DFT results

| Crystal | Space group | Case | Method | Result | experiment |
|---|---|---|---|---|---|
| Ag1 Li1 P2 Sr2 | P6̄m2 | on the lattice of LiBa2AgP2 | HSE06 | computed direct band gap 0.901 eV | - |
| C1 O2 | R3̄c | at 1 GPa | HSE06+D3 | computed direct band gap 8.575 eV; m_h* (harmonic average over directions) 4.283 m_e | - |
| B2 Mg1 S4 | I4/m | - | HSE06 | computed direct band gap 3.312 eV; m_h* (harmonic average over directions) 0.635 m_e | - |
| Al1 Cr2 Na1 O8 | C2/m | - | PBEsol+U | computed direct band gap 2.533 eV | - |
| brownmillerite Sr₂In₂O₅ | Ima2 | - | MN12-SX | computed direct band gap 1.688 eV | - |
| Bi1 Ga1 H1 Rb1 | P3m1 | - | HSE06 | computed direct band gap 0.325 eV; m_h* (harmonic average over directions) 0.048 m_e | - |
| F6 Li1 Rb1 Sn1 | P312 | - | r2SCANh | computed direct band gap 7.648 eV | - |
| O12 Pb2 W2 Y2 Zn1 | R3̄ | +1% biaxial strain in the (0001) plane, other dimensions held | PBE0 | computed direct band gap 4.528 eV | - |
| B3 Ga2 N5 | Cm | -1.5% biaxial strain in the (010) plane | HSE06 | computed direct band gap 5.237 eV; elastic strain energy 9.027 meV per atom; direction-averaged in-plane stress σ_ip (positive for tension) -12.03 GPa | - |
| Mg1 S1 Se4 Zn4 | R3m | -1.5% biaxial strain in the (10-10) plane | HSE06 | computed direct band gap 2.615 eV | - |
| O4 Ru1 | C2/c | +1% biaxial strain in the (001) plane | optB88-vdW | computed direct band gap 2.377 eV | - |
| Cd1 F6 Mg1 Na2 | R3 | - | evGW0@r2SCAN | computed direct band gap 9.059 eV | - |
| Cl2 Zn1 | R3̄m | - | rev-vdW-DF2 | computed direct band gap 4.152 eV | - |
| Ga3 In1 P4 | P3m1 | -2% biaxial strain in the (10-10) plane | GAM | computed direct band gap 1.180 eV | - |
| K2InBiI6 | R3 | - | HSE06 | computed direct band gap 1.883 eV; m_h* (harmonic average over directions) 0.254 m_e | - |
| Na4TeO5 | I4 | +1% biaxial strain in the (110) plane | LDA | computed direct band gap 1.935 eV | - |
| K2 Nb1 O6 Ta1 | Cm | +2% uniaxial strain along [001] | r2SCAN | computed direct band gap 3.150 eV | - |
| Li2 Nb1 O4 Tl1 | I4̄2m | - | HSE06 | computed direct band gap 4.348 eV | - |
| P3 Rb1 Zn4 | R3̄m | on the lattice of KZn4P3 | HSE06 | computed direct band gap 1.220 eV | - |
| Ba1 Cu1 S2 Te1 Y1 | Cmcm | - | HSE06 | computed direct band gap 1.382 eV | - |
| Se1 Zn1 | - | +2.4% shear strain between [110] and [001] | HSE06 | computed direct band gap 2.270 eV; elastic strain energy 1.655 meV per atom; shear stress 0.951 GPa | unstrained Se1 Zn1 (cubic, F-43m): band gap = 2.67 eV (300 K) |
| Hf1 Pt2 Se6 | C2/m | - | HSE06 | computed direct band gap 1.512 eV | - |
| Ga2 S2 Se1 Te1 Zn1 | P1 | - | LAK | computed direct band gap 2.311 eV | - |
| In2Al5P5As2 | R3m | - | HSE06 | computed direct band gap 2.420 eV | - |
| bcc Ar | - | - | LDA | computed direct band gap 8.353 eV | Ar (Fm-3m): band gap = 14.2 eV (exciton series limit in absorption and reflection) |
| Hg3 S5 Zn2 | Cm | on the lattice of Hg3Zn2Se5 | HSE06 | computed direct band gap 0.951 eV | - |
| CSe | Pnma | at 1 GPa | B3LYP | computed direct band gap 3.924 eV | - |
| La1 Li2 S1 Sb1 Te3 | Pm | - | r2SCANh | computed direct band gap 2.041 eV | - |
| 2H-WTe₂ | - | - | r2SCAN | computed direct band gap 1.062 eV | - |
| Ni2In-type CaH₂ | - | started as Cmcm | r2SCAN | computed direct band gap 2.825 eV | - |
| Ba1 Cu2 S4 Ti1 | I222 | at 4.5 GPa | AM05 | computed direct band gap 0.444 eV | - |
| CdC2N2S2 | C2/c | on the lattice of CaC2N2S2 | r2SCAN | computed direct band gap 2.091 eV | - |